{"compound": "Nb4MgC2As", "space_group": "P-6m2", "method": "DFT-r2SCAN", "D_calc [g/cc]": 6.727, "average distance from each atom to its closest neighbor [angstrom]": 2.367, "lattice parameter a [angstrom]": 3.259, "unit cell dimension c [angstrom]": 13.28, "average distance from the Mg site to its 6 nearest neighbors [angstrom]": 3.121}
{"compound": "KRbSe2O8F2", "space_group": "P1, no. 1", "system": "-1% biaxial strain in the (010) plane", "method": "DFT-r2SCAN", "first-shell Rb bond distance (max.) [angstrom]": 3.112, "strain component in the direction normal to (010) [%]": 0.892}
{"compound": "Ni5AgIn9", "space_group": "P31m", "system": "+2% biaxial strain in the (0001) plane", "method": "DFT-HSE06", "volume per atom [Å3/atom]": 18.8}
{"compound": "PdCN2", "space_group": "P63/mmc, no. 194", "method": "DFT-PBEsol", "volume per atom [Å3/atom]": 10.9}
{"compound": "MnPt7", "space_group": "Cmmm, no. 65", "method": "DFT-r2SCAN", "net magnetic moment μ [μB/atom]": 0.64}
{"compound": "trilayer nickelate La438", "method": "DFT-r2SCAN", "lattice parameter a [angstrom]": 3.934, "unit cell dimension c [angstrom]": 26.24, "D_calc [g/cc]": 7.031, "average distance from each atom to its closest neighbor [angstrom]": 2.143, "minimum first-shell coordination distance d_min of Ni [angstrom]": 1.967, "first-shell Ni bond distance (max.) [angstrom]": 1.967, "experiment": "a = 3.971, c = 26.106 Å (diffraction)"}
{"compound": "Pd5Zn3", "space_group": "Cmmm", "system": "+3% biaxial strain in the (010) plane, other dimensions held", "method": "OFR2", "density of electronic states g(E) within roughly 0.2 eV on either side of the Fermi level [states/eV per atom]": 0.380}
{"compound": "Bi8SeS5Te6", "space_group": "Pm, no. 6", "method": "HSE06+D3(BJ)", "remark": "doubtful: differences from other cells or methods may come from unequal k-meshes, smearings or other settings", "calculated band gap Eg [eV]": 0.72}
{"compound": "Ta2RuGe2", "space_group": "P4/mbm, no. 127", "method": "PET-OMat-S (machine-learned potential)", "volume per atom [Å3/atom]": 16.2}
{"compound": "TaNi3", "space_group": "Pm-3m, no. 221", "method": "DFT-PBEsol", "volume per atom [Å3/atom]": 12.0, "experiment": "TaNi3 (Pmmn): volume = 12.34 Å³/atom (diffraction)"}
{"compound": "IrCo2", "space_group": "Fd-3m, no. 227", "method": "PBEsol+SOC", "density of electronic states g(E) within roughly 0.2 eV on either side of the Fermi level [states/eV per atom]": 1.499, "largest local magnetic moment (spin contribution) [μ_B]": 1.767, "maximum absolute local orbital moment [μ_B]": 0.084}
{"compound": "TaFe4Cd", "space_group": "F-43m, no. 216", "method": "DFT-PBEsol", "density of electronic states g(E) within roughly 0.2 eV on either side of the Fermi level [states/eV per atom]": 0.725, "spin polarization around the Fermi energy [%]": 4.67, "VRH shear modulus G [GPa]": 101.3, "VRH Young's modulus [GPa]": 261.0, "elastic modulus C11 [GPa]": 322.2, "elastic modulus C12 [GPa]": 146.6}
{"compound": "CdGe3Zn2O6", "space_group": "Cmm2, no. 35", "method": "rev-vdW-DF2", "volume per atom [Å3/atom]": 15.0}
{"compound": "V3MoN2", "space_group": "P3m1, no. 156", "method": "DFT-r2SCAN", "bulk modulus B [GPa]": 261}
{"compound": "TaWFe2Co8", "space_group": "P-4m2", "method": "DFT-r2SCAN", "remark": "doubtful", "volume per atom [Å3/atom]": 11.9}
{"compound": "KCu4S3", "space_group": "P4/mmm, no. 123", "method": "DFT-r2SCAN", "lattice parameter a [angstrom]": 3.852, "unit cell dimension c [angstrom]": 9.321, "D_calc [g/cc]": 4.676, "average distance from each atom to its closest neighbor [angstrom]": 2.442, "minimum first-shell coordination distance d_min of Cu [angstrom]": 2.295, "first-shell Cu bond distance (max.) [angstrom]": 2.979, "experiment": "a = 3.908, c = 9.28 Å (KCu4S3 type, single crystal, X-ray diffraction), density = 4.565 g/cm³ (tetragonal, X-ray density)"}
{"compound": "AgAu3Bi4O8", "space_group": "R-3m, no. 166", "method": "GW (G0W0 from r2SCAN)", "calculated smallest direct gap [eV]": 1.266}
{"compound": "Ir3CuAl4", "space_group": "P2/m", "method": "MVS", "R(589 nm) [%]": 50.68, "n at 589 nm": 2.971, "extinction coefficient κ (λ = 589 nm)": 2.885, "n at 193 nm": 1.945, "extinction coefficient κ (λ = 193 nm)": 1.796}
{"compound": "K2PbTa2O7", "space_group": "I4/mmm", "method": "DFT-r2SCAN", "enthalpy of formation [eV/atom]": -2.61}
{"compound": "Nb6Mg3Ag", "space_group": "Amm2", "method": "r2SCAN-L", "density of electronic states g(E) within roughly 0.2 eV on either side of the Fermi level [states/eV per atom]": 0.757}
{"compound": "MgTiF6 (magnesium hexafluorotitanate)", "space_group": "Fm-3m, no. 225", "method": "revPBE0", "calculated band gap Eg [eV]": 7.58}
{"compound": "AgCuAl2S4", "space_group": "I-42m, no. 121", "system": "at 20 GPa", "method": "SOGGA", "electron effective mass [m₀]": 0.49}
{"compound": "Nb6MoRu", "space_group": "Cmmm, no. 65", "method": "DFT-PBEsol", "calculated band gap Eg [eV]": 0.00}
{"compound": "Sr2PbS3", "space_group": "Immm, no. 71", "method": "DD-r2SCANH", "calculated band gap Eg [eV]": 3.42}